First-principles data

1. TaAg (P4/mmm): LAK density of states within about 0.2 eV of the Fermi energy 0.773 states/eV per atom, average v_F 5.842 10⁵ m/s
2. Fe3V (I4/mmm, no. 139): PET-OMat-S (machine-learned potential) mean atomic volume 11.8 Å3/atom
3. In2CaGeO6 (R-3, no. 148): AK13 calculated energy band gap 3.79 eV
4. ordered LiAl0.25Ga0.75O2 (P1, no. 1): r2SCAN meta-GGA calculated density 3.845 g/cm³, mean nearest-neighbour distance 1.852 Å, lattice parameter a 4.978 Å, unit-cell edge length b 5.368 Å, unit cell dimension c 6.335 Å, average distance from the Li site to the atoms in its nearest-neighbour shell 1.971 Å
5. C2H5N7O4 (P21/c, no. 14), P = 0.5 GPa: DD-PBE0 calculated direct band gap 4.649 eV
6. Zn5Cd2Te7 (R3m, no. 160): PET-OMAD-S (machine-learned potential) (remark: without LO-TO splitting) highest optical phonon frequency at Γ 197 cm^-1
7. Fe2PbCl6 (P-31m, no. 162), in the PbMn2Cl6 lattice: DFT (PBEsol) magnetic moment per atom 0.89 μ_B/atom
8. GaZnTi6 (Pm-3, no. 200), (001)-plane biaxial strain: +3%: DFT-LDA calculated energy band gap 0.00 eV
9. Al2SSeTe (Cm, no. 8): r2SCAN meta-GGA (remark: doubtful) effective mass of electrons 0.48 m₀
10. VMoN2 (P-6m2): r2SCAN meta-GGA density of states within about 0.2 eV of the Fermi energy 0.468 states/eV per atom, average v_F 4.325 10⁵ m/s, G_H 236.1 GPa, Hill-averaged Young's modulus 581.4 GPa, elastic tensor component C11 671.5 GPa, elastic tensor component C12 171.1 GPa
11. MnFe4Pt4Ni (P4mm): WC density of states within about 0.2 eV of the Fermi energy 0.726 states/eV per atom, degree of spin polarisation around E_F -30.49 %, max. atomic spin moment m_s 3.297 μ_B
12. NiPtFe2N (P4/mmm, no. 123), P = 5 GPa: rVV10 magnetic moment per atom 1.22 μ_B/atom
13. SnHf3 (Pm-3n, no. 223): PET-MAD-S 1.6 (machine-learned potential) (remark: without LO-TO splitting) highest optical phonon frequency at Γ 190 cm^-1
14. W7Ta (P4/mmm, no. 123), (100)-plane biaxial strain: -1%: GFN1-xTB (tight binding) mean atomic volume 16.4 Å3/atom
15. Ta4IrZn3 (Pmmm), on the lattice of Hf4IrZn3: r2SCAN meta-GGA density of states within about 0.2 eV of the Fermi energy 0.954 states/eV per atom
16. Cu2Mg2Ca3As4 (P-3m1, no. 164): TASK directionally averaged hole effective mass (harmonic mean) 0.195 m₀
17. Al2NiCo2 (R3m, no. 160): HSE06 hybrid DFT magnetic moment per atom 0.77 μ_B/atom
18. GaCu4Y5 (P4/mmm, no. 123), +2.4% uniaxial strain parallel to [001]: r2SCAN meta-GGA calculated energy band gap 0.00 eV
19. InAuS2 (Pna21, no. 33): MS2 (remark: doubtful: it includes the strain energy of another functional's geometry) heat of formation -0.30 eV per atom
20. Cu3LaO4 (Pm-3n, no. 223): DFT (PBEsol) bulk modulus K 168 GPa
21. Cd2CrAl3O8 (R-3m), on the lattice of Zn2CrAl3O8: PBEsol+DMFT largest screened d-shell local moment in the paramagnetic phase 2.939 μ_B, largest instantaneous d-shell moment m_inst 3.075 μ_B
22. WNiSb2 (P63/mmc, no. 194): PET-OMat-S (machine-learned potential) lowest zone-center optical phonon frequency (negative if imaginary) 66.43 cm^-1
23. pyrite-type nickel diphosphide: r2SCAN meta-GGA mean atomic volume 13.4 Å3/atom [experiment: NiP2 (C2/c): volume = 14.59 Å³/atom (diffraction)]
24. CuLiNaF6 (P312, no. 149): HSE06 hybrid DFT magnetic moment per atom 0.11 μ_B/atom
25. SnPtLaSi (Cmcm, no. 63), in the LaPtGeSi lattice: HSE06 hybrid DFT calculated energy band gap 0.00 eV
26. Cd5Ni2Zr (I4/mmm, no. 139), in the ZrNi2Al5 lattice: PBEsol+DMFT largest screened d-shell local moment in the paramagnetic phase 0.034 μ_B, largest instantaneous d-shell moment m_inst 0.833 μ_B, mass enhancement m*/m 1.078
27. TaLiO2 (P-6m2, no. 187): r2SCAN meta-GGA calculated density 9.065 g/cm³, mean nearest-neighbour distance 2.066 Å, lattice parameter a 2.859 Å, unit cell dimension c 22.77 Å
28. MoNb3Hf2C4 (P3m1, no. 156), in the Ti2Nb3MoC4 lattice: DFT (PBEsol) density of states within about 0.2 eV of the Fermi energy 0.635 states/eV per atom
29. Pb4CdS2Se3 (R3m), at 2 GPa: r²SCANh (remark: doubtful) calculated energy band gap 0.91 eV
30. PtNi5Ir4 (Amm2, no. 38): DFT (PBEsol) density of states within about 0.2 eV of the Fermi energy 1.496 states/eV per atom, degree of spin polarisation around E_F -1.83 %, max. atomic spin moment m_s 0.162 μ_B
31. Sn3NiFe2 (Cmmm, no. 65): DFT (PBEsol) density of states within about 0.2 eV of the Fermi energy 0.646 states/eV per atom, degree of spin polarisation around E_F -8.92 %, G_H 62.94 GPa, Hill-averaged Young's modulus 162.2 GPa, max. atomic spin moment m_s 1.540 μ_B, Hill-averaged Poisson ratio 0.289
32. AlScCl6, two-dimensional (2D) nanosheet: SCAN calculated energy band gap 4.40 eV